ordered GeS₀.₃₇₅Se₀.₅Te₀.₁₂₅ (space group #6), [001], [010] shear strain component = +4.5% | PBE0@PBE | calculated smallest direct gap 1.660 eV
Ba4BiAsSb2O12 (space group I4/mmm), +1% uniaxial strain along [001] | GGA-PBEsol | a-axis length 5.891 angstrom | lattice parameter c 17.07 angstrom | density 7.112 g/cm3 | mean nearest-neighbor separation 2.186 angstrom | shortest bond length from Ba to its first coordination sphere 2.950 angstrom | longest Ba–X distance (X = first-shell neighbor) 3.019 angstrom
Mg2Cd2Se3Te (space group Cm), +2.4% biaxial strain in the (001) plane, other dimensions held | PBE+D3(BJ) | calculated band gap 1.08 eV
Al2 C2 Nb1 Ti3 (space group #187) | GGA-PBE | density of states N(E) averaged over approximately E_F ± 0.4 eV 0.363 states/eV per atom
hexagonal NiSe (space group P63/mmc) | LDA | density of states N(E) averaged over approximately E_F ± 0.2 eV 0.651 states/eV per atom | avg. Fermi velocity v_F 4.090 10⁵ m/s
Mo1 Nb1 S2 Se2 (space group #156), -3.6% (0001) biaxial strain | GFN1-xTB (tight binding) (remark: doubtful: it relaxed to a cell whose proportions differ from the given one's by over 8%) | volume 16.8 Å3/atom
CuPt-ordered GaAs₀.₅Sb₀.₅, +0.8% (11-20) biaxial strain | PET-OMat-S (machine-learned potential) | strain energy 1.251 meV per atom | mean biaxial stress (tension positive) 0.887 GPa
beta-GaSe (space group P63/mmc), +1.6% biaxial strain in the (0001) plane, other dimensions held | PET-OMat-S+D3(BJ) (machine-learned potential) | min. optical phonon freq. at Γ (imag. as negative) 17.36 cm⁻¹
ordered Si₀.₅Ge₀.₅ (space group #160), (11-20) biaxial strain, ε_∥ = -3%, ε_⊥ = 0 | Tersoff (force field) | strain energy 27.17 meV per atom | mean biaxial stress (tension positive) -7.296 GPa
Hf1 O4 Si1 (space group #186) | GGA-PBEsol | calculated band gap 4.90 eV; vs experiment: Hf1 O4 Si1 (amorphous): band gap 6.0 eV
cubic PbTiO₃, input space group Pmmm, No. 47 | PBE+U | compression modulus 170 GPa; vs experiment: PbTiO3 (tetragonal perovskite, P4mm): bulk modulus 85.7 GPa (X-ray diffraction)
As1 H1 Li4 (space group #88), -1.5% uniaxial strain parallel to [001] | HSE06@PBE | calculated smallest direct gap 2.070 eV
Al1 B1 Ba1 F2 O3 (space group #190), -1.5% uniaxial strain parallel to [0001] | GGA-PBEsol | strain energy 1.290 meV per atom | applied uniaxial stress (σ > 0 for tension) -1.345 GPa
Cl6 Pb1 Si1 (space group #149), [11-20], [0001] shear strain component = +2.25% | PBEsol+D3 (remark: doubtful) | orientationally averaged effective hole mass (harmonic average) 2.181 m_e
Ge1 O6 Si1 Zr1 (space group #3), at a pressure of 5 GPa | HSE06@PBE | calculated smallest direct gap 6.519 eV
ScCrO3 (space group R3c), spins ferromagnetic | HSEsol | largest atomic spin magnetic moment 2.896 Bohr magnetons; vs experiment: ScCrO3 (Pnma): ordered moment 2.7 μB (for Cr, 1.5 K, neutron powder diffraction)
Co2 Fe3 Pd1 (space group #164) | SevenNet-0 (machine-learned potential) | min. optical phonon freq. at Γ (imag. as negative) 70.41 cm⁻¹
Ir1 Ni2 Pd1 Si4 (space group #6), (010) biaxial strain, ε_∥ = +2%, ε_⊥ = 0 | GGA-PBEsol | density of states N(E) averaged over approximately E_F ± 0.2 eV 0.293 states/eV per atom | strain energy 12.79 meV per atom | mean biaxial stress (tension positive) 7.510 GPa
zinc-blende AlAs, -0.8% (110) biaxial strain | r²SCAN | calculated band gap 1.71 eV; vs experiment: unstrained AlAs (F-43m): band gap 2.23 eV
ordered Ta₀.₅Nb₀.₅VO₅ (space group #75), +0.8% uniaxial strain parallel to [001] | GGA-PBEsol | a-axis length 6.783 angstrom | lattice parameter c 4.034 angstrom | density 4.793 g/cm3 | mean nearest-neighbor separation 1.737 angstrom | shortest bond length from Ta to its first coordination sphere 1.828 angstrom | longest Ta–X distance (X = first-shell neighbor) 2.206 angstrom
orthorhombic YCrO₃, (100) biaxial strain, ε_∥ = +2%, ε_⊥ = 0 | GGA-PBE (remark: not the ground state) | magnetic moment 0.60 μ_B/atom
L11 NiCu (space group #166) | SevenNet-l3i5 (machine-learned potential) | volume 11.2 Å3/atom
Sn2PbSi5 (space group P-42m) | r²SCAN | polycrystalline Poisson's ratio ν (Hill average) 0.230 | isotropic aggregate V_P 5.140 km s⁻¹ | aggregate shear-wave velocity V_S 3.045 km s⁻¹ | Debye temperature from elastic constants 340.1 K
Ge4 Ir1 Ni1 Pd2 (space group #6) | GGA-PBEsol | calculated band gap 0.00 eV